Formula  Space group  Case  experiment  Method  Remark  Result
orthorhombic silver(I) selenide  #19  (001) in-plane biaxial strain of +1.5%, no out-of-plane cell relaxation  -  DFT-LDA  doubtful: it relaxed to a cell whose proportions differ from the given one's by over 8%  E(ε) − E(0) 5.210 meV/atom; average in-plane stress (σxx + σyy)/2 (tensile > 0) 2.857 GPa
cubic spinel trimanganese tetroxide  -  -  Mn3O4 (I41/amd): ordered moment 4.65 μB (for Mn, the largest, on the Mn²⁺ site, at 4.2 K, by neutron diffraction)  DFT (PBEsol)  -  mean density of states in a window of roughly ±0.4 eV centred on EF 0.669 states/eV per atom; spin polarization P close to the Fermi level 61.74 %; highest spin magnetic moment among all atomic sites 3.972 μB
BN  Fm-3m  -  BN (hexagonal (h-BN), P63/mmc): smallest direct gap 6.45 eV (film, doped, 300 K, photocurrent excitation spectroscopy)  DFT-LDA  -  calculated lowest direct band-gap energy E_dir 5.829 eV
TiSiO4  Cmmm  -  -  DFT (PBEsol)  -  directionally averaged hole effective mass (harmonic mean) 1.792 m_e
monoclinic silicon dioxide  #9  -  volume 14.65 Å³/atom (diffraction)  MACE-MPA-0 (machine-learned potential)  -  atomic volume 15.8 A^3/atom
orthorhombic BaSrZr2O6  #38  -  -  DFT (PBEsol)  -  Hill shear modulus 85.89 GPa; E_VRH 216.2 GPa; Poisson's ratio from the Hill-averaged bulk and shear moduli 0.258; polycrystalline longitudinal sound velocity 6.708 km s⁻¹; transverse wave speed cT in a polycrystalline solid 3.829 km s⁻¹
monoclinic SnP2  #11  -  -  DFT-LDA  without LO-TO splitting  highest phonon wavenumber at q = 0 (without LO–TO splitting) 458 1/cm
orthorhombic Sr3HfSn2S9  #65  -  -  PET-OMat-S (machine-learned potential)  -  atomic volume 25.3 A^3/atom
hexagonal CsBa2AsBr2  #187  -  -  DFT (PBEsol)  -  calculated band gap 1.05 eV
Zn3Ge3P4Br4  Imm2  on the lattice of Zn3Ge3P4Cl4  -  DFT (PBE)  doubtful  mean density of states in a window of roughly ±0.4 eV centred on EF 0.182 states/eV per atom
trigonal ZrTiNbN3  #156  -  -  MACE-MPA-0 (machine-learned potential)  -  lowest optical-branch frequency at the BZ center (negative for an imaginary mode) 101.4 1/cm
monoclinic PbSn  #13  -  -  DFT (PBEsol)  -  unit-cell parameter a 3.223 Å; unit-cell parameter b 8.527 Å; cell parameter along the c axis 4.463 Å; theoretical density 9.379 g/cm3; ⟨dNN⟩ 3.044 Å; interaxial angle β in the conventional cell 109.8 deg